How well do first-principles methods describe TlPF6 (Pa-3)?

### Volume
| source | value | notes |
|---|---|---|
| r2SCAN+rVV10 | 14.15 Å³/atom | calculated |
| r2SCAN | 14.86 Å³/atom | calculated |
| expt. | 15.64 Å³/atom | diffraction |